According to SevenNet-l3i5 (machine-learned potential), hcp gold has a Hill-averaged shear modulus G_H of 15.95 GPa, a Young's modulus (Voigt–Reuss–Hill average) of 46.04 GPa, an elastic stiffness constant C11 of 177.2 GPa, an elastic stiffness constant C12 of 135.2 GPa, an elastic stiffness constant C13 of 123.3 GPa and an elastic stiffness constant C33 of 135.5 GPa. Experiment gives Au (Fm-3m) a Young's modulus of 79 GPa (annealed). Experiment gives Au (fcc, Fm-3m) a shear modulus of 28.5 GPa.
According to PET-MAD-S 1.6 (machine-learned potential), CdZnHg2S4 (Cm) (m/n superlattice, m = 1, n = 1) has a Hill-averaged shear modulus G_H of 17.55 GPa, a Young's modulus (Voigt–Reuss–Hill average) of 47.97 GPa, a largest normal-mode wavenumber at the simulation cell's Brillouin-zone center of 312.6 1/cm, a VRH Poisson's ratio of 0.367, a polycrystalline P-wave velocity of 3.702 km s⁻¹ and a polycrystalline transverse sound velocity of 1.699 km s⁻¹.
According to SevenNet-0 (machine-learned potential), indium mononitride (F-43m) has a Hill-averaged shear modulus G_H of 49.02 GPa, a Young's modulus (Voigt–Reuss–Hill average) of 128.9 GPa, an elastic stiffness constant C11 of 154.9 GPa, an elastic stiffness constant C12 of 96.16 GPa, an elastic stiffness constant C44 of 69.08 GPa and a VRH Poisson's ratio of 0.314.
At the CHGNet 0.3.0 (machine-learned potential) level, CrInFCl2 (P4/mmm) shows a Hill-averaged shear modulus G_H of 8.95 GPa, a Young's modulus (Voigt–Reuss–Hill average) of 24.61 GPa, an elastic stiffness constant C11 of 34.71 GPa, an elastic stiffness constant C12 of 24.37 GPa, an elastic stiffness constant C13 of 23.01 GPa and an elastic stiffness constant C33 of 118.5 GPa.
According to MACE-MPA-0 (machine-learned potential), Bi2SnNi (P3m1) has a Hill-averaged shear modulus G_H of 5.80 GPa, a Young's modulus (Voigt–Reuss–Hill average) of 16.59 GPa, an elastic stiffness constant C11 of 48.71 GPa, an elastic stiffness constant C12 of 38.61 GPa, an elastic stiffness constant C13 of 30.40 GPa and an elastic stiffness constant C33 of 69.58 GPa.
At the PET-OMat-S (machine-learned potential) level, Ga2PtPdLa2N2 (P21/m) (m/n superlattice, m = 2, n = 2) shows a Hill-averaged shear modulus G_H of 47.33 GPa, a Young's modulus (Voigt–Reuss–Hill average) of 124.5 GPa, a VRH Poisson's ratio of 0.316, a polycrystalline P-wave velocity of 4.509 km s⁻¹, a polycrystalline transverse sound velocity of 2.339 km s⁻¹ and a Debye temperature Θ_D from the average sound velocity of 297.8 K.
At the MACE-MPA-0 (machine-learned potential) level, CoTeS (Pmn21) shows a Hill-averaged shear modulus G_H of 52.92 GPa, a Young's modulus (Voigt–Reuss–Hill average) of 134.6 GPa, a largest normal-mode wavenumber at the simulation cell's Brillouin-zone center of 262.0 1/cm, a VRH Poisson's ratio of 0.271, a polycrystalline P-wave velocity of 4.939 km s⁻¹ and a polycrystalline transverse sound velocity of 2.766 km s⁻¹.
According to PET-OMat-S (machine-learned potential), AgSbSe (Pnma) has a Hill-averaged shear modulus G_H of 10.27 GPa, a Young's modulus (Voigt–Reuss–Hill average) of 28.14 GPa, a largest normal-mode wavenumber at the simulation cell's Brillouin-zone center of 214.6 1/cm, a VRH Poisson's ratio of 0.370, a polycrystalline P-wave velocity of 2.969 km s⁻¹ and a polycrystalline transverse sound velocity of 1.347 km s⁻¹.
At the SevenNet-l3i5 (machine-learned potential) level, Pt3CoRh2 (Cmmm) shows a Hill-averaged shear modulus G_H of 84.63 GPa, a Young's modulus (Voigt–Reuss–Hill average) of 228.4 GPa, a largest normal-mode wavenumber at the simulation cell's Brillouin-zone center of 188.1 1/cm, a VRH Poisson's ratio of 0.349, a polycrystalline P-wave velocity of 4.750 km s⁻¹ and a polycrystalline transverse sound velocity of 2.287 km s⁻¹.
According to PET-OMat-S (machine-learned potential), NbScC2 (P63/mmc) has a Hill-averaged shear modulus G_H of 92.48 GPa, a Young's modulus (Voigt–Reuss–Hill average) of 240.6 GPa, an elastic stiffness constant C11 of 335.9 GPa, an elastic stiffness constant C12 of 102.0 GPa, an elastic stiffness constant C13 of 162.6 GPa and an elastic stiffness constant C33 of 286.7 GPa.
At the PET-OMAD-S (machine-learned potential) level, Ag2PdCdY4 (P4/nmm) (m/n superlattice, m = 2, n = 2) shows a Hill-averaged shear modulus G_H of 27.39 GPa, a Young's modulus (Voigt–Reuss–Hill average) of 73.02 GPa, a VRH Poisson's ratio of 0.333, a polycrystalline P-wave velocity of 3.901 km s⁻¹, a polycrystalline transverse sound velocity of 1.953 km s⁻¹ and a Debye temperature Θ_D from the average sound velocity of 229.9 K.
According to PET-OMat-S (machine-learned potential), RuSiTe4 (Pca21) (m/n superlattice, m = 2, n = 2) has a Hill-averaged shear modulus G_H of 31.52 GPa, a Young's modulus (Voigt–Reuss–Hill average) of 81.26 GPa, a VRH Poisson's ratio of 0.289, a polycrystalline P-wave velocity of 3.843 km s⁻¹, a polycrystalline transverse sound velocity of 2.093 km s⁻¹ and a Debye temperature Θ_D from the average sound velocity of 239.0 K.
According to MACE-MPA-0 (machine-learned potential), Ni4TiZr (Cmmm) has a Hill-averaged shear modulus G_H of 39.08 GPa, a Young's modulus (Voigt–Reuss–Hill average) of 107.1 GPa, a VRH Poisson's ratio of 0.370, a polycrystalline P-wave velocity of 4.992 km s⁻¹, a polycrystalline transverse sound velocity of 2.269 km s⁻¹ and a Debye temperature Θ_D from the average sound velocity of 318.8 K.
At the PET-MAD-S 1.6 (machine-learned potential) level, AgAl (P-3m1) (m/n superlattice, m = 4, n = 4) shows a Hill-averaged shear modulus G_H of 25.01 GPa, a Young's modulus (Voigt–Reuss–Hill average) of 68.57 GPa, a VRH Poisson's ratio of 0.371, a polycrystalline P-wave velocity of 4.260 km s⁻¹, a polycrystalline transverse sound velocity of 1.931 km s⁻¹ and a Debye temperature Θ_D from the average sound velocity of 253.6 K.
According to PET-OMAD-S (machine-learned potential), Ga2ZnSe2S2 (P-42m) (m/n superlattice, m = 2, n = 2) has a Hill-averaged shear modulus G_H of 29.05 GPa, a Young's modulus (Voigt–Reuss–Hill average) of 72.95 GPa, an elastic stiffness constant C11 of 75.67 GPa, an elastic stiffness constant C12 of 44.74 GPa, an elastic stiffness constant C13 of 34.19 GPa and an elastic stiffness constant C33 of 71.60 GPa.
According to PET-MAD-S 1.6 (machine-learned potential), CuInSe2 (P-4m2) has a Hill-averaged shear modulus G_H of 21.26 GPa, a Young's modulus (Voigt–Reuss–Hill average) of 56.93 GPa, an elastic stiffness constant C11 of 96.50 GPa, an elastic stiffness constant C12 of 30.99 GPa, an elastic stiffness constant C13 of 50.12 GPa and an elastic stiffness constant C33 of 73.96 GPa. In experiments on CuInSe2 (I-42d), the shear modulus is 21.81 GPa (polycrystal, 295 K, from pulse-echo speeds of sound). In experiments on CuInSe2 (chalcopyrite, I-42d), the Young's modulus is 68.8 GPa (ultrasound).